First-principles data

FeMnSi₄ (P4/mmm, No. 123)
functional: r2SCAN
bulk modulus: 189 GPa

BiHf₂O₇Y (Cc, No. 9)
functional: r2SCAN
bulk modulus: 90 GPa

Co₈Fe₄Mn₃Ni (Pm-3m, No. 221)
functional: r2SCAN
bulk modulus: 196 GPa

CuPtSb₂Sr₂ (P-6m2, No. 187)
functional: r²SCAN+rVV10
bulk modulus: 64 GPa

AsGaLiSeSi₃Zn (R-3m, No. 166)
functional: r2SCAN
bulk modulus: 69 GPa

As₂O₂S (P2₁/c, No. 14)
functional: r²SCAN+rVV10
bulk modulus: 22 GPa

LiGaO2 (Cm)
functional: r2SCAN
bulk modulus: 100 GPa

dimolybdenum boride (I4/m, No. 87)
functional: r2SCAN
bulk modulus: 301 GPa
experimental value: Mo2B (I4/mcm): bulk modulus 310 GPa (powder, XRD in a diamond anvil cell to 40 GPa)

CCdSc₂ (P4/nmm, No. 129)
functional: PBEsol
bulk modulus: 96 GPa

HfN₄Sc₃ (Cmmm, No. 65)
functional: r2SCAN
bulk modulus: 230 GPa

HfMgN₂ (I4₁/amd, No. 141)
functional: r2SCAN
bulk modulus: 206 GPa

F₉OV₂ (P-1, No. 2)
functional: r²SCAN+U+rVV10
bulk modulus: 16 GPa

C₂MoNSc₂ (P6₃/mmc, No. 194)
functional: r2SCAN
bulk modulus: 242 GPa

BeCo2N2 (Pm)
functional: r2SCAN
bulk modulus: 172 GPa

AuO₂Y (P2/c, No. 13)
functional: r2SCAN
bulk modulus: 127 GPa

CaCo₂RuSb₄TaTiV (R3m, No. 160)
functional: r2SCAN
bulk modulus: 110 GPa